{"formula": "trigonal PtSnMoS6", "sg": "P312", "case": "atomically thin sheet, 3 ML", "xc": "LDA (VWN)", "theoretical band gap [eV]": 0.18}
{"formula": "tetragonal Cu2CdSiS4", "sg": "I-42m", "measured": "Cu2CdSiS4 (wurtz-stannite, Pmn21): band gap 2.45 eV (300 K, indirect)", "xc": "r²SCAN+SOC", "theoretical band gap [eV]": 1.38}
{"formula": "orthorhombic CaLa3Pt2", "sg": "Pmc2_1", "case": "(1 1 0)-oriented surface, slab thickness = 13.0 Å", "xc": "hybrid DFT (HSE06)", "theoretical band gap [eV]": 0.00}
{"formula": "Zr2Sn", "sg": "I4/mcm", "case": "(101) surface, 6.6 Å film", "xc": "HISS", "theoretical band gap [eV]": 0.00}
{"formula": "trigonal MnNi3Zn2", "sg": "P-3m1", "xc": "HSE12", "theoretical band gap [eV]": 0.00}
{"formula": "orthorhombic SrCuO2", "sg": "Cmmm", "measured": "SrCuO2 (phase not stated): optical gap 1.8 eV (charge-transfer gap)", "xc": "rev-vdW-DF2", "theoretical band gap [eV]": 0.00}
{"formula": "Ba4Zn6TlGaSn8", "sg": "I-42m", "xc": "hybrid DFT (HSE06)", "theoretical band gap [eV]": 0.00}
{"formula": "orthorhombic Bi2SSe2", "sg": "Pnma", "case": "(0 0 1)-oriented surface, slab thickness = 11.2 Å", "xc": "HSEsol", "theoretical band gap [eV]": 1.77}
{"formula": "hexagonal YH2Cl", "sg": "P6/mmm", "case": "(11-20)-oriented surface, slab thickness = 11.4 Å", "xc": "hybrid DFT (HSE06)", "theoretical band gap [eV]": 2.28}
{"formula": "rhombohedral ScInSe2", "sg": "R-3m", "case": "(11-20)-oriented surface, slab thickness = 9.6 Å", "xc": "hybrid DFT (HSE06)", "theoretical band gap [eV]": 1.09}
{"formula": "rhombohedral In5N3As2", "sg": "R-3m", "case": "(11-20)-oriented surface, slab thickness = 6.9 Å", "xc": "hybrid DFT (HSE06)", "theoretical band gap [eV]": 0.00}
{"formula": "tetragonal YbVO4", "sg": "I4_1/amd", "case": "(1 1 0)-oriented surface, slab thickness = 9.9 Å", "measured": "bulk YbVO4 (I41/amd): band gap 3.79 eV (optical absorption)", "xc": "DFT (r2SCAN)", "remark": "4f levels left out", "theoretical band gap [eV]": 3.01}
{"formula": "hexagonal Mn4AuC2As", "sg": "P-6m2", "case": "(11-20)-oriented surface, slab thickness = 4.4 Å", "xc": "PBEsol+DMFT", "theoretical band gap [eV]": 0.00}
{"formula": "tetragonal K2NaNbO4", "sg": "I-4", "case": "(1 0 0)-oriented surface, slab thickness = 14.3 Å", "xc": "vdW-DF2", "theoretical band gap [eV]": 2.98}
{"formula": "Mg2Y3", "sg": "P4/mmm", "xc": "hybrid DFT (HSE06)", "theoretical band gap [eV]": 0.00}
{"formula": "tetragonal MgLaCu2Al", "sg": "I-4m2", "case": "(1 0 0)-oriented surface, slab thickness = 6.2 Å", "xc": "r²SCAN+SOC", "theoretical band gap [eV]": 0.00}
{"formula": "La4RuAu", "sg": "C2/c", "case": "(110) surface, 13.9 Å film", "xc": "SG4", "theoretical band gap [eV]": 0.00}
{"formula": "trigonal RaAs2O6", "sg": "P-31m", "case": "(10-11)-oriented surface, slab thickness = 10.4 Å", "xc": "hybrid DFT (HSE06)", "theoretical band gap [eV]": 4.82}
{"formula": "Co2PtAl3", "case": "thin (110)-oriented layer, thickness ≈ 8 Å, indices referred to the ordered cell, Si substituted for the outermost Al", "xc": "hybrid DFT (HSE06)", "theoretical band gap [eV]": 0.00}
{"formula": "tetragonal CdSiN2", "sg": "I-42d", "xc": "DFT (r2SCAN)", "theoretical band gap [eV]": 2.19}
{"formula": "cubic Sc2Ir6B", "sg": "Fm-3m", "case": "(1 1 1)-oriented surface, slab thickness = 18.4 Å", "xc": "hybrid DFT (HSE06)", "theoretical band gap [eV]": 0.00}
{"formula": "monoclinic GeSbSe", "sg": "C2/m", "case": "atomically thin sheet, 2 ML", "xc": "HSE06+D3", "theoretical band gap [eV]": 0.85}
{"formula": "monoclinic SbGaS2Te", "sg": "Cc", "case": "(0 1 0)-oriented surface, slab thickness = 18.6 Å", "xc": "HISS", "theoretical band gap [eV]": 1.73}
{"formula": "monoclinic In3SnBi", "sg": "C2/m", "xc": "hybrid DFT (HSE06)", "theoretical band gap [eV]": 0.00}
{"formula": "Mg2Rh2Al", "sg": "P4/mbm", "case": "(100) surface, 9.4 Å film", "xc": "hybrid DFT (HSE06)", "theoretical band gap [eV]": 0.00}
{"formula": "triclinic As4SO3", "sg": "P1", "xc": "optB88-vdW", "theoretical band gap [eV]": 0.25}
{"formula": "monoclinic CaLi4As2", "sg": "C2/m", "xc": "CAM-B3LYP", "theoretical band gap [eV]": 4.22}
{"formula": "SnSe3", "sg": "P21/m", "xc": "HSEsol", "theoretical band gap [eV]": 0.00}
{"formula": "Hf4RuZn3", "sg": "P4/mmm", "xc": "hybrid DFT (HSE06)", "theoretical band gap [eV]": 0.00}
{"formula": "tetragonal Cu8In", "sg": "I4/mmm", "case": "(1 1 0)-oriented surface, slab thickness = 11.0 Å", "xc": "HISS", "theoretical band gap [eV]": 0.00}
{"formula": "Ta7Cr6", "case": "thin (10-11)-oriented layer, ~8 Å thick", "xc": "hybrid DFT (HSE06)", "theoretical band gap [eV]": 0.00}
{"formula": "monoclinic Cs2HfCl4Br2", "sg": "C2/m", "case": "(1 1 0)-oriented surface, slab thickness = 12.7 Å", "xc": "hybrid DFT (HSE06)", "theoretical band gap [eV]": 5.09}